MgCdTe2 (R3m), (11-20) surface, 9.3 Å film
functional: GGA-PBE
electron affinity: 3.74 eV

(110)-oriented zircon-type VLuO4 surface, film thickness 9.9 Å
functional: r²SCAN
remark: doubtful: it includes the strain energy of another functional's geometry
surface energy: 0.94 J/m2

Bi2Te2Se (R-3m), free-standing 2D crystal, N = 2 layers
functional: r²SCAN
electron affinity: 4.50 eV

Fe3Co4Ni5 (Pmm2)
functional: EAM (force field)
shear modulus (Hill average): 61.50 GPa
Young's modulus (Hill average): 163.6 GPa
Poisson's ratio (Hill average): 0.330

(001)-oriented Mo surface, film thickness 6.3 Å
functional: GGA-PBE
density of states within about 0.2 eV of the Fermi level: 1.320 states/eV per atom

ScVSi4 (scandium vanadium silicide), film with its surfaces parallel to the (110) planes, approximately 8 Å thick, indexed in the unit cell of the ordered structure
functional: GGA-PBE
density of states within about 0.2 eV of the Fermi level: 0.658 states/eV per atom

SiSn (R-3m)
functional: DFT-LDA
volume: 26.3 Å³/atom

TiN (titanium nitride)
functional: PET-OMAD-S (machine-learned potential)
bulk modulus: 283 GPa
observed: bulk modulus = 292 GPa

LiCu2P2 (lithium copper phosphide) (I4/mmm), neutral phosphorus-on-lithium antisite defect (P_Li), 25-atom cell, μi = μi(pure element)
functional: PET-OMAD-S (machine-learned potential)
formation energy: 3.07 eV

LiTiO2 (lithium titanium oxide) (I41/amd), (001) face, film thickness 4.2 Å
functional: DFT-LDA
density of states within about 0.2 eV of the Fermi level: 0.320 states/eV per atom

(110)-oriented zincblende BP surface (F-43m), film thickness 11.3 Å
functional: vdW-DF-C09
calculated smallest direct gap: 1.093 eV
observed: BP (F-43m): smallest direct gap = 4.25 eV (film, photo- and electroreflectance)

(001)-oriented NiPdGeSi surface (P21), film thickness 5.6 Å
functional: r2SCAN+rVV10
remark: doubtful: it includes the strain energy of another functional's geometry
surface energy: 1.16 J/m2